At the AM05 level, trigonal SrIrRhS6 in P312 shows a volume of 20 Å³ per atom.
At the PET-OMat-S (machine-learned potential) level, Cs3F2Br in P-3m1 (-1.5% biaxial strain in the (10-10) plane) shows an energy relative to the unstrained cell of 1.353 meV/atom and a mean in-plane stress, positive in tension of -0.394 GPa.
According to PET-OMat-S (machine-learned potential), orthorhombic Rb2PtSe2 in Immm (+3.6% biaxial strain in the (100) plane, other dimensions held) has a lowest optical phonon at the zone centre (negative if imaginary) of 35.23 cm⁻¹.
According to DFT-PBEsol, Cu2GaAlO4 in P-3m1 has a computed band gap of 1.4 eV. Measurements on CuAl0.5Ga0.5O2 (alloy, R-3m) find a band gap of 2.84 eV (optical absorption).
At the MACE-MPA-0 (machine-learned potential) level, tetragonal NbCoGe in P4/nmm shows a lowest optical phonon at the zone centre (negative if imaginary) of 84.79 cm⁻¹.
According to vdW-DF3-opt2, monoclinic Mg2LaYNi4Ga4 in C2/m has a density of states within about 0.4 eV of the Fermi level of 0.629 states/eV per atom.
At the GFN1-xTB (tight binding) level, tetragonal Nb2S in P4/nmm shows a lowest optical phonon at the zone centre (negative if imaginary) of 53.23 cm⁻¹.
At the DFT-r2SCAN level, hexagonal MgCN2 (magnesium cyanamide) in P6_3/mmc (+2.25% shear strain between [1-100] and [0001]) shows a lowest optical phonon at the zone centre (negative if imaginary) of 40.70 cm⁻¹, a mean electronic relative permittivity of 3.211 and a long-wavelength refractive index (mean over directions) of 1.792.
According to DFT-PBEsol, tetragonal MnOsAl in P4/nmm (+2% uniaxial strain along [100]) has a density of states within about 0.2 eV of the Fermi level of 0.878 states/eV per atom, an energy relative to the unstrained cell of 3.718 meV/atom and a uniaxial stress, positive in tension of 4.941 GPa.
According to DFT-PBEsol, monoclinic K3NaCu2As2 in Pm has an energy of formation of -0.3 eV per atom.
According to DFT-r2SCAN, orthorhombic Ru3PtAl4 in Pmmm has a density of states within about 0.2 eV of the Fermi level of 0.494 states/eV per atom.
According to DFT-HSE06, cubic antiperovskite Li3SeF has a computed smallest direct gap of 5.149 eV.
According to DFT-r2SCAN, orthorhombic BaSrSn2S6 in Amm2 has a volume of 24 Å³ per atom.
At the OFR2 level, hexagonal Ta4Cu3 in P6/mmm shows a volume of 15 Å³ per atom.
According to DFT-PBEsol, tetragonal Al4InP4Sb in I-4 has a mean electronic relative permittivity of 9.716 and a long-wavelength refractive index (mean over directions) of 3.117.
According to BLYP, RbNaZnO2 in I4mm has a mean electron mass of 0.51 electron masses.
According to rVV10, monoclinic ZrTiTe6 in Pm has a volume of 29 Å³ per atom.
According to OFR2, trigonal ZrMoSe3Te in P3m1 (+0.5% biaxial strain in the (0001) plane) has a density of states within about 0.2 eV of the Fermi level of 0.358 states/eV per atom.
At the DFT-r2SCAN level, triclinic Mn3V2O8 (manganese orthovanadate) in P-1 shows a net moment of 1.2 μB per atom.
At the DFT-HSE06 level, K2ThCu2S4 in C2/m (at 4.5 GPa) shows a longest distance from S to its first shell of neighbours of 2.387 Å and a change in volume of -8.743 %.
According to DFT-r2SCAN, Sc6Bi2PS3 in C2/m has a volume of 21 Å³ per atom.
At the r2SCANh level, tetragonal Cs2ClBr in P4/mmm shows a volume of 46 Å³ per atom.
According to r2SCAN+rVV10, tetragonal SrHfCoAs2 in I-4m2 has a net moment of 0.2 μB per atom.
According to rVV10, monoclinic HfS3 (hafnium trisulfide) in P2_1/m (+3% uniaxial strain along [100], other dimensions held) (remark: without LO-TO splitting) has a top optical phonon of 493 cm⁻¹. In experiments on unstrained HfS3 (monoclinic P2_1/m, P21/m), the highest zone-centre phonon is 524 cm⁻¹ (single crystal, 300 K, Raman).
At the r2SCAN+rVV10 level, trigonal HfPtTi2S8 in P3m1 shows a lowest optical phonon at the zone centre (negative if imaginary) of 20.66 cm⁻¹.
At the r2SCAN+D4 level, tetragonal Ga8NP7 in P-4m2 shows an energy of formation of -0.5 eV per atom.
At the r2SCAN+D3(BJ) level, hexagonal TiRhSn in P6_3/mmc (on the lattice of TiRhGe) shows a density of states within about 0.2 eV of the Fermi level of 0.566 states/eV per atom.
At the DFT-HSE06 level, tetragonal TaRuN in P4/nmm shows a computed band gap of 0.0 eV.
According to MACE-MPA-0 (machine-learned potential), tetragonal NaNbO3 (sodium niobate) in P4mm has a volume of 13 Å³ per atom. When NaNbO3 (Pbcm) is measured, the volume is 11.92 Å³/atom (diffraction).
According to DFT-HSE06, tetragonal CaHfTiPt2 in I-4m2 has a lowest optical phonon at the zone centre (negative if imaginary) of 100.2 cm⁻¹.
According to HSE12s, Sc2AlO in P63/mmc has a density of states within about 0.2 eV of the Fermi level of 0.338 states/eV per atom, a shear modulus (Hill average) of 88.01 GPa, a Young's modulus (Hill average) of 211.6 GPa, an elastic constant C11 of 221.6 GPa, an elastic constant C12 of 52.57 GPa and an elastic constant C13 of 74.43 GPa.
At the DFT-r2SCAN level, cubic Pd7Au in Fm-3m shows a volume of 15 Å³ per atom.